DFT results

## MgCuZn<sub>2</sub>Se<sub>4</sub> (I-42m, No. 121)
PBEsol results
volume: 22.6 Å³/atom

## Hf<sub>2</sub>Ti<sub>2</sub>Ni<sub>4</sub>Si<sub>3</sub>Ge (Cm, No. 8)
PBEsol results
volume: 15.0 Å³/atom

## Mg2ZnCd2HgTe6 (Cm)
PET-OMat-S+D3(BJ) (machine-learned potential) results
volume: 33.1 Å³/atom

## CaPdAlGe (R3m)
r²SCAN results
volume: 20.9 Å³/atom

## BaCuSe<sub>2</sub> (P4/nmm, No. 129)
r²SCAN+SOC results
volume: 25.6 Å³/atom

## NiPt<sub>2</sub>I<sub>9</sub> (P321, No. 150)
MACE-MPA-0 (machine-learned potential) results
volume: 33.7 Å³/atom

## Y3ScAg2 (P4/mmm)
PBEsol results
volume: 24.5 Å³/atom

## FeCoPd<sub>4</sub>Ni<sub>5</sub> (Cm, No. 8)
PBEsol results
volume: 12.1 Å³/atom

## TiMn2Al (Fm-3m)
PBEsol results
volume: 12.7 Å³/atom

## Ni<sub>8</sub>N (Fm-3m, No. 225)
r²SCAN results
volume: 10.1 Å³/atom

## FeIr<sub>2</sub> (C2/m, No. 12)
MACE-MPA-0 (machine-learned potential) results
remark: not the ground state
volume: 13.6 Å³/atom

## rock-salt barium telluride (Fm-3m, No. 225)
HSE06 results
volume: 43.7 Å³/atom
experimental value: volume = 42.62 Å³/atom (diffraction)

## Fe<sub>10</sub>CoNi (P-1, No. 2)
PBEsol results
remark: doubtful: it relaxed to a cell whose proportions differ from the given one's by over 8%
volume: 11.1 Å³/atom

## Tl<sub>8</sub>S<sub>2</sub>TeSe (P-1, No. 2)
r²SCAN results
volume: 33.4 Å³/atom

## Fe<sub>4</sub>PtNi (Pmmm, No. 47)
r²SCAN results
remark: doubtful: it relaxed to a cell whose proportions differ from the given one's by over 8%
volume: 12.5 Å³/atom

## In<sub>3</sub>Ga<sub>2</sub>Te<sub>5</sub> (I4/mmm, No. 139)
PBEsol results
volume: 27.5 Å³/atom

## Zr4Mn (I4/m)
PBEsol results
volume: 19.5 Å³/atom

## CePt3B (Pm-3m)
PBEsol results
volume: 16.3 Å³/atom

## Sc<sub>3</sub>Pd<sub>2</sub> (P4/mbm, No. 127)
PET-MAD-S 1.6 (machine-learned potential) results
volume: 19.7 Å³/atom

## Ga<sub>2</sub>SeS (Cm, No. 8)
HSE06+D3 results
volume: 24.2 Å³/atom

## CaTiPbO5 (P-1)
PBEsol results
volume: 12.8 Å³/atom

## CsK<sub>3</sub>Sc<sub>4</sub>Te<sub>8</sub> (Imm2, No. 44)
PBEsol results
volume: 32.3 Å³/atom

## scheelite-type yttrium orthovanadate (I4<sub>1</sub>/a, No. 88)
PBEsol results
volume: 11.6 Å³/atom
experimental value: YVO4 (I41/amd): volume = 13.28 Å³/atom (diffraction)

## Ni3Sn (P63/mmc)
r²SCAN results
volume: 12.6 Å³/atom
experimental value: volume = 12.89 Å³/atom (diffraction)